Computed values

CaInGeH (P3m1)
functional: PBEsol
remark: doubtful
one-third of the trace of the high-frequency dielectric tensor: 17.47
direction-averaged n(0): 4.180

GaAl2BP4 (Pmm2), at 4.5 GPa
functional: PBEsol
volume: 17.1 Å³/atom

HfTiCu4In2 (P4/mmm)
functional: HSE06
computed bandgap: 0.00 eV

Ir6Zn3Zr2Al (Immm)
functional: PBEsol
K_0: 231 GPa

HfCu3 (Pm-3m)
functional: rVV10
remark: without LO-TO splitting
maximum zone-center phonon frequency (no LO-TO splitting): 174 cm^-1

D1a WNi4, +1.2% uniaxial strain along [110]
functional: r2SCAN+SOC
density of states N(E) averaged over approximately E_F ± 0.2 eV: 0.851 states/eV per atom

TiV5 (C2/m)
functional: HSE06
remark: doubtful: it relaxed to a cell whose proportions differ from the given one's by over 8%
volume: 13.7 Å³/atom

MgAu2ZnAl (P3m1)
functional: r²SCAN
formation energy: -0.44 eV atom⁻¹

Ca4NPTe (Cmcm)
functional: DD-r2SCANH
computed direct band gap: 2.174 eV

vanadium tetraphosphide (VP4) (C2/c), -0.8% biaxial strain in the (100) plane
functional: PET-OMat-S (machine-learned potential)
remark: without LO-TO splitting
maximum zone-center phonon frequency (no LO-TO splitting): 470 cm^-1

ZnCu (P-6m2)
functional: PBEsol
basal-plane resistivity due to electron-phonon scattering at 300 K: 4.513 μΩ·cm
phonon-limited electrical resistivity ρ_c at 300 K: 3.349 μΩ·cm
electron-phonon coupling constant λ: 0.281
average distance an electron travels between collisions at 300 K: 19.93 nm
observed: ZnCu (Pm-3m): resistivity 5 μΩ cm; ZnCu (β, Pm-3m): resistivity 4 μΩ cm (298 K, ordered, approximate, read from composition curve)

CoCuIn3 (P3m1), +1% biaxial strain in the (11-20) plane
functional: SevenNet-0 (machine-learned potential)
volume: 18.8 Å³/atom

CaIn2Se4 (I422)
functional: r²SCAN
volume: 28.0 Å³/atom

MgZn3Se4 (P-43m)
functional: r²SCAN
remark: without LO-TO splitting
maximum zone-center phonon frequency (no LO-TO splitting): 301 cm^-1

K2LiSb (R3m)
functional: PBEsol
remark: doubtful
lattice parameter c: 17.07 Å

Rh5Co (P4/mmm)
functional: PET-OMat-S (machine-learned potential)
G_Hill: 134.4 GPa
E_Hill: 328.2 GPa
C11: 396.4 GPa
C12: 64.06 GPa
C13: 132.6 GPa
C33: 316.1 GPa

ScAgS2 (P-3m1)
functional: WC
electron band mass: 0.47 mₑ

Sr2PtO4 (Cmmm)
functional: PBEsol
orientationally averaged effective hole mass (harmonic average): 1.408 mₑ
G_Hill: 44.18 GPa
E_Hill: 115.2 GPa
polycrystalline Poisson's ratio ν (Hill average): 0.304
polycrystalline longitudinal elastic wave velocity v_l: 5.013 km/s

Ti2Co (I4/mmm), at 2 GPa
functional: HSE06
volume: 14.6 Å³/atom
observed: Ti2Co (Fd-3m) at ambient pressure: volume 12.70 Å³/atom (diffraction)

Mg2BiAsP2 (P1)
functional: PBEsol
K_0: 30 GPa

La2SeO5 (Aem2)
functional: HSE06+D3(BJ)
computed bandgap: 4.97 eV

CdSnZn2Te4 (I-4)
functional: PBEsol
electron band mass: 0.23 mₑ

MgCdSeTe (I2_12_12_1)
functional: PET-OMAD-S (machine-learned potential)
G_Hill: 12.26 GPa
E_Hill: 33.50 GPa
polycrystalline Poisson's ratio ν (Hill average): 0.366
polycrystalline longitudinal elastic wave velocity v_l: 3.517 km/s
v_t (polycrystal): 1.615 km/s
Debye temperature derived from elastic moduli: 173.7 K

RbKSSe (P3m1)
functional: HSE06
computed bandgap: 2.06 eV

HfTiZn4Al2 (P-6m2)
functional: r2SCAN+SOC
formation energy: -0.09 eV atom⁻¹

Cd4Br3Cl5 (Pm)
functional: LDA
G_Hill: 14.65 GPa
E_Hill: 38.73 GPa
Γ-point frequency of the computational cell's topmost phonon branch: 247.8 cm^-1
E_mix (ref. CdBr2 and CdCl2, both R-3m): 4.895 meV atom⁻¹
polycrystalline Poisson's ratio ν (Hill average): 0.322

Cd3Mg3Se5Te (P3m1)
functional: r²SCAN
volume: 28.7 Å³/atom

Y2Cu2Sn (Cmmm)
functional: PET-OMat-S (machine-learned potential)
K_0: 74 GPa

MgZnSeS (P1)
functional: PET-MAD-S 1.6 (machine-learned potential)
remark: without LO-TO splitting
maximum zone-center phonon frequency (no LO-TO splitting): 351 cm^-1

CoCuNi2 (P2/m)
functional: r²SCAN
net magnetization: 0.78 μB/atom

wolframite-type nickel molybdate, +2.4% uniaxial strain along [100]
functional: HSE06
remark: not the ground state
max. atomic spin moment m_s: 1.752 Bohr magnetons
strain energy per atom: 3.158 meV atom⁻¹
σ_uniaxial (tensile > 0): 4.031 GPa
observed: unstrained NiMoO4 (C2/m): ordered moment 1.45 μB (for Ni, 1.5 K, neutron powder diffraction)

AlGa3N4 (P-43m)
functional: PBEsol
mean phonon thermal conductivity κ_ph at a temperature of 300 K: 118.2 W/(m K)
Tr(κ_L)/3 at 300 K with zero isotopic mass variance: 130.9 W/(m K)